Simulation summary

TiGe$_{2}$O$_{6}$ (C2, monoclinic), -3% strain applied along the [001] axis by PBEsol → lattice parameter a 9.620 Å, b 5.001 Å, lattice parameter c 5.606 Å, D$_{calc}$ 3.561 g/cm3, ⟨d$_{NN}$⟩ 1.753 Å, smallest first-neighbour distance of germanium 1.739 Å
Ni$_{6}$GeSi (P4/mmm, tetragonal), -1% strain applied along the [001] axis by PBE → lattice parameter a 3.555 Å, lattice parameter c 7.016 Å, D$_{calc}$ 8.481 g/cm3, ⟨d$_{NN}$⟩ 2.475 Å, smallest first-neighbour distance of silicon 2.462 Å, longest Si bond length in the first coordination shell 2.514 Å
ZnSiO$_{3}$ (Ibam, orthorhombic), biaxially strained by -1% in the (100) plane by PBEsol → lattice parameter a 9.354 Å, b 10.81 Å, lattice parameter c 5.441 Å, D$_{calc}$ 3.416 g/cm3, ⟨d$_{NN}$⟩ 1.690 Å, smallest first-neighbour distance of silicon 1.628 Å; vs experiment: unstrained ZnSiO3 (amorphous): density 3.86 g/cm³ (glass)
siderite (FeCO3) (R-3c) by PBEsol → lattice parameter a 4.679 Å, lattice parameter c 14.87 Å, D$_{calc}$ 4.093 g/cm3, ⟨d$_{NN}$⟩ 1.459 Å; vs experiment: a = 4.69, c = 15.42 Å (siderite, powder, natural mineral in iron ore, XRD Rietveld refinement), density 3.944 g/cm³
alpha-Ga$_{4}$GeO$_{8}$ by PBE → lattice parameter a 12.43 Å, b 3.050 Å, lattice parameter c 9.533 Å, D$_{calc}$ 5.392 g/cm3, ⟨d$_{NN}$⟩ 1.877 Å, β (conventional cell) 125.2 degrees; vs experiment: a = 12.169, b = 3.005, c = 9.414 Å (diffraction, on the paper's own axes)
HfW$_{2}$TiSi$_{4}$ (Pmm2, orthorhombic), biaxially strained by -1.2% in the (001) plane by LDA → lattice parameter a 2.933 Å, b 7.820 Å, lattice parameter c 5.183 Å, D$_{calc}$ 9.865 g/cm3, ⟨d$_{NN}$⟩ 2.552 Å, smallest first-neighbour distance of hafnium 2.676 Å
AlInSc$_{2}$N$_{4}$ (R$\bar{3}$m, rhombohedral), -1% strain applied along the [0001] axis by PBEsol → lattice parameter a 3.151 Å, lattice parameter c 30.06 Å, D$_{calc}$ 5.546 g/cm3, ⟨d$_{NN}$⟩ 2.186 Å, smallest first-neighbour distance of scandium 2.203 Å, longest Sc bond length in the first coordination shell 2.225 Å
BaMn2O5Y (P4/nmm) by PBE+U → lattice parameter a 5.609 Å, lattice parameter c 7.758 Å; vs experiment: a = 5.55, c = 7.655 Å (powder, X-ray diffraction)
ZrHf$_{3}$O$_{8}$ (I$\bar{4}$2m, tetragonal) by PBE → lattice parameter a 5.087 Å, lattice parameter c 10.48 Å, D$_{calc}$ 9.238 g/cm3, ⟨d$_{NN}$⟩ 2.064 Å, smallest first-neighbour distance of oxygen 2.060 Å, longest O bond length in the first coordination shell 2.080 Å
HgZnSeTe (R3m, rhombohedral) by PBEsol → lattice parameter a 4.291 Å, lattice parameter c 21.34 Å, D$_{calc}$ 6.920 g/cm3, ⟨d$_{NN}$⟩ 2.593 Å
Co$_{3}$FeNb$_{2}$ (P6$_{3}$/mmc, hexagonal) by PBE → lattice parameter a 4.817 Å, lattice parameter c 7.694 Å
Zr$_{2}$PbBaO$_{6}$ (Amm2, orthorhombic), biaxially strained by -3% in the (100) plane by PBEsol → lattice parameter a 8.469 Å, b 5.705 Å, lattice parameter c 5.773 Å, D$_{calc}$ 7.417 g/cm3, ⟨d$_{NN}$⟩ 2.144 Å, smallest first-neighbour distance of oxygen 1.998 Å
tetragonal SnO, biaxially strained by -2% in the (001) plane by r2SCAN+D3(BJ) → lattice parameter a 3.725 Å, lattice parameter c 4.823 Å, D$_{calc}$ 6.685 g/cm3, ⟨d$_{NN}$⟩ 2.203 Å, smallest first-neighbour distance of oxygen 2.203 Å, longest O bond length in the first coordination shell 2.203 Å; vs experiment: unstrained SnO (litharge type (B10), P4/nmm): a = 3.796 Å; unstrained SnO (tetragonal, P4/nmm): density 6.446 g/cm³
TiWO5 (Amm2) by LDA → lattice parameter a 3.742 Å, b 3.780 Å, lattice parameter c 12.55 Å, D$_{calc}$ 5.830 g/cm3, ⟨d$_{NN}$⟩ 1.874 Å, smallest first-neighbour distance of oxygen 1.810 Å
cubic perovskite ZrBaO$_{3}$, -1.2% strain applied along the [111] axis by PBEsol → lattice parameter a 4.183 Å, D$_{calc}$ 6.274 g/cm3, ⟨d$_{NN}$⟩ 2.262 Å, smallest first-neighbour distance of zirconium 2.092 Å, longest Zr bond length in the first coordination shell 2.092 Å, mean ε$_{trans}$ 0.331 %; vs experiment: unstrained ZrBaO3 (Pm-3m): density 6.26 g/cm³ (pycnometry); unstrained ZrBaO3 (cubic perovskite, Pm-3m): a = 4.193 Å
InNa$_{3}$F$_{6}$ (Fm$\bar{3}$m, cubic), at a pressure of 5 GPa by PBEsol → lattice parameter a 8.213 Å, D$_{calc}$ 3.571 g/cm3, ⟨d$_{NN}$⟩ 2.206 Å, smallest first-neighbour distance of indium 2.024 Å, longest In bond length in the first coordination shell 2.024 Å, (V − V$_{0}$)/V$_{0}$ -8.525 %
GaScO$_{3}$ (Cm, monoclinic) by PBE → lattice parameter a 12.01 Å, b 3.134 Å, lattice parameter c 6.465 Å, D$_{calc}$ 4.634 g/cm3, ⟨d$_{NN}$⟩ 1.965 Å, β (conventional cell) 106.6 degrees
SnGe$_{3}$ (P$\bar{4}$m2, tetragonal) by PBEsol → lattice parameter a 4.163 Å, lattice parameter c 5.913 Å, D$_{calc}$ 5.454 g/cm3, ⟨d$_{NN}$⟩ 2.524 Å, smallest first-neighbour distance of tin 2.615 Å, longest Sn bond length in the first coordination shell 2.615 Å
MoNiSr$_{2}$O$_{6}$ (Fm$\bar{3}$m, cubic) by PBEsol → lattice parameter a 7.814 Å, D$_{calc}$ 5.930 g/cm3, ⟨d$_{NN}$⟩ 2.089 Å, smallest first-neighbour distance of strontium 2.763 Å, longest Sr bond length in the first coordination shell 2.763 Å
Fe$_{2}$Tl$_{2}$Na$_{2}$O$_{7}$ (P$\bar{3}$m1, trigonal) by PBE+U → lattice parameter a 5.747 Å, lattice parameter c 7.589 Å
FePt2Ni (P4/mmm), at 4.5 GPa by PBE → lattice parameter a 3.840 Å, lattice parameter c 3.654 Å, D$_{calc}$ 15.55 g/cm3, ⟨d$_{NN}$⟩ 2.650 Å, smallest first-neighbour distance of nickel 2.650 Å, longest Ni bond length in the first coordination shell 2.715 Å; vs experiment: FePt2Ni (ferronickelplatinum, P4/mmm) at ambient pressure: a = 3.871, c = 3.635 Å, density 15.39 g/cm³
Pt$_{4}$S$_{3}$Se$_{3}$Te$_{2}$ (Pm, monoclinic) by PBEsol → lattice parameter a 5.064 Å, b 3.749 Å, lattice parameter c 12.97 Å, D$_{calc}$ 9.230 g/cm3, ⟨d$_{NN}$⟩ 2.468 Å, β (conventional cell) 90.55 degrees
Nb3Ru8Al (R3m) by PBEsol → lattice parameter a 5.041 Å, lattice parameter c 24.62 Å, D$_{calc}$ 10.25 g/cm3, ⟨d$_{NN}$⟩ 2.641 Å
high-temperature clinoenstatite (MgSiO3) (C2/c), -1% uniaxial strain along [001] by PBE → lattice parameter a 10.21 Å, b 8.893 Å, lattice parameter c 5.332 Å, D$_{calc}$ 2.982 g/cm3, ⟨d$_{NN}$⟩ 1.717 Å, smallest first-neighbour distance of silicon 1.615 Å; vs experiment: unstrained MgSiO3 (enstatite, Pbca): density 3190 kg/m³
Hg$_{2}$Ru$_{2}$O$_{7}$ (Fd$\bar{3}$m, cubic) by PBE → lattice parameter a 10.29 Å, D$_{calc}$ 8.713 g/cm3, ⟨d$_{NN}$⟩ 2.018 Å; vs experiment: a = 10.201 Å (293 K, diffraction)
SnHfSi$_{2}$O$_{8}$ (I$\bar{4}$m2, tetragonal) by PBE → lattice parameter a 6.610 Å, lattice parameter c 6.051 Å, D$_{calc}$ 6.046 g/cm3, ⟨d$_{NN}$⟩ 1.722 Å
WVCN (R3m, rhombohedral), -2% strain applied along the [0001] axis by r2SCAN → lattice parameter a 3.043 Å, lattice parameter c 14.52 Å, D$_{calc}$ 11.15 g/cm3, ⟨d$_{NN}$⟩ 2.066 Å, smallest first-neighbour distance of tungsten 2.130 Å, longest W bond length in the first coordination shell 2.171 Å
Bi$_{2}$SnSe$_{2}$S (Imm2, orthorhombic), -0.5% strain applied along the [010] axis by PBE → lattice parameter a 4.634 Å, b 6.044 Å, lattice parameter c 11.73 Å, D$_{calc}$ 7.347 g/cm3, ⟨d$_{NN}$⟩ 2.991 Å, smallest first-neighbour distance of tin 2.975 Å
PtSnS$_{4}$ (P3m1, trigonal), -2.4% strain applied along the [11$\bar{2}$0] axis by PBE+D3(BJ) → lattice parameter a 3.601 Å, lattice parameter c 11.02 Å, D$_{calc}$ 6.021 g/cm3, ⟨d$_{NN}$⟩ 2.468 Å, smallest first-neighbour distance of sulfur 2.386 Å, longest S bond length in the first coordination shell 2.575 Å
AlGaP$_{2}$ (P3m1, trigonal), +1% strain applied along the [0001] axis by r2SCAN → lattice parameter a 3.848 Å, lattice parameter c 6.413 Å, D$_{calc}$ 3.203 g/cm3, ⟨d$_{NN}$⟩ 2.367 Å, smallest first-neighbour distance of phosphorus 2.365 Å, longest P bond length in the first coordination shell 2.395 Å
orthorhombic NiGe (Pnma) by PBE → lattice parameter a 5.398 Å, b 3.484 Å, lattice parameter c 5.845 Å, D$_{calc}$ 7.935 g/cm3, ⟨d$_{NN}$⟩ 2.355 Å, smallest first-neighbour distance of germanium 2.355 Å; vs experiment: a = 5.4, b = 3.45, c = 5.85 Å (powder, X-ray diffraction, on the paper's own axes)
TiZrHf$_{2}$S$_{8}$ (P$\bar{4}$2m, tetragonal), at a pressure of 7.5 GPa by LDA → lattice parameter a 5.967 Å, lattice parameter c 6.013 Å, D$_{calc}$ 5.836 g/cm3, ⟨d$_{NN}$⟩ 2.398 Å, smallest first-neighbour distance of zirconium 2.514 Å, longest Zr bond length in the first coordination shell 2.689 Å